Computed values

Task: estimate the HISS result for Sc3InGa2N6 [P3m1].
Answer: calculated direct band gap 2.679 eV

Task: estimate the HSE06 result for La2LuScO6 [P-6m2].
Answer: calculated direct band gap 2.992 eV

Q: What does HSE06 give for Hg2Zn2Se3Te [Cm, No. 8] (on the lattice of Cd2Zn2Se3Te)?
A: The calculated direct band gap is 0.756 eV.

Task: estimate the HISS result for Cd3Zn2Se2Te3 [R3m].
Answer: calculated direct band gap 1.562 eV

Q: What does LDA give for Sr3SbBr3 [Pm-3m, No. 221]?
A: The calculated direct band gap is 1.438 eV.

Task: estimate the r²SCAN result for Cu2CdHfSe2Te2 [Fmm2] (+1% biaxial strain in the (001) plane).
Answer: calculated direct band gap 1.016 eV

Q: What does DD-PBE0 give for Cs2PbGeBr6 [R-3, No. 148] (at 3 GPa)?
A: The calculated direct band gap is 1.639 eV.

Task: estimate the HSE06 result for Sc2PbHfO6 [R3, No. 146] (on the lattice of Sc2PbTiO6).
Answer: calculated direct band gap 4.401 eV

Q: What does HISS give for NaAg3SiSe4 [P-43m] (on the lattice of NaAg3TiSe4)?
A: The calculated direct band gap is 1.698 eV.

Task: estimate the RS-DDH result for BaSiN2 [I-42d, No. 122] (+2.4% biaxial strain in the (110) plane, other dimensions held).
Answer: calculated direct band gap 3.836 eV
Measurements on unstrained BaSiN2 (Cmce) find an optical gap of 4.1 eV (roughly, at an unstated temperature).

Task: estimate the HSE12 result for Cd4SnGeO8 [C2/m] (+1.5% biaxial strain in the (010) plane).
Answer: calculated direct band gap 2.372 eV, strain energy Es 4.138 meV atom⁻¹ and mean biaxial stress (tension positive) 3.355 GPa

Task: estimate the HSE06 result for Cd3GeI8 [R-3m, No. 166] (+0.5% biaxial strain in the (0001) plane).
Answer: calculated direct band gap 3.147 eV

Q: What does HSE06 give for Sr2CaTe3 [P-3m1, No. 164]?
A: The calculated direct band gap is 3.346 eV.

Q: What does B1WC give for ZrS3 [P21/m] (-3.6% biaxial strain in the (001) plane)?
A: The calculated direct band gap is 1.577 eV.
As measured, unstrained ZrS3 (ZrSe3 type, P21/m) has a smallest direct gap of 2.57 eV (single crystal, E perpendicular to b, optical absorption).

Task: estimate the HSE06 result for ordered Ge0.5Si0.5O2 [P2221, No. 17].
Answer: calculated direct band gap 6.561 eV

Task: estimate the DD-r2SCANH result for MgLa2HfO6 [R-3, No. 148] (on the lattice of MgLa2GeO6).
Answer: calculated direct band gap 7.319 eV

Q: What does r²SCAN give for MgHgSi2As4 [I-4]?
A: The calculated direct band gap is 1.139 eV.

Q: What does DSH give for MgCd2Te3 [Cmc21, No. 36] (-1.5% uniaxial strain along [001])?
A: The calculated direct band gap is 2.615 eV.

Task: estimate the LDA result for Sc2CdO4 [R3m] (on the lattice of Sc2ZnO4).
Answer: calculated direct band gap 2.449 eV

Task: estimate the r²SCAN result for GaAl6As7 [I-4m2].
Answer: calculated direct band gap 1.806 eV

Task: estimate the evGW0@r2SCAN result for Ca2ZnO3 [Pnma, No. 62].
Answer: calculated direct band gap 5.124 eV

Q: What does HSE06 give for Sn2Ge3SeTe4 [R3m, No. 160] (-0.8% biaxial strain in the (11-20) plane)?
A: The calculated direct band gap is 0.684 eV.

Q: What does HSEsol give for In4N2PAs [I-4, No. 82]?
A: The calculated direct band gap is 0.415 eV.

Task: estimate the HSE06 result for Sn2Ge7Si3 [P3m1] (+3% shear strain between [1-100] and [11-20]).
Answer: calculated direct band gap 0.163 eV

Q: What does r²SCAN give for LuAlWO6 [P312, No. 149]?
A: The calculated direct band gap is 3.477 eV.

Task: estimate the DD-r2SCANH result for Sn3PtS4Se4 [P3m1, No. 156].
Answer: calculated direct band gap 1.977 eV

Q: What does r2SCAN+D3(BJ)-ATM give for Ca2ZrTiO6 [C2/m, No. 12]?
A: The calculated direct band gap is 3.332 eV.

Task: estimate the PBEsol+D3(BJ) result for 6H-carborundum [P63mc, No. 186] (+0.5% biaxial strain in the (10-10) plane).
Answer: calculated direct band gap 3.000 eV
In the lab, unstrained SiC (3C, F-43m) shows a smallest direct gap of 6.0 eV (298 K).

Q: What does GW (G0W0 from HSE06) give for aluminium arsenide?
A: The calculated direct band gap is 3.361 eV.
Measurements on it find a smallest direct gap of 3.02 eV (at room temperature).

Task: estimate the DD-r2SCANH result for Cs2LiSbCl6 [Fm-3m] (on the lattice of Cs2LiYCl6).
Answer: calculated direct band gap 5.316 eV

Task: estimate the HSE06 result for ZrAuAl [F-43m, No. 216] (+1% biaxial strain in the (001) plane).
Answer: calculated direct band gap 0.792 eV

Task: estimate the PBEsol result for KLaO2 [P63/mmc, No. 194].
Answer: calculated direct band gap 3.815 eV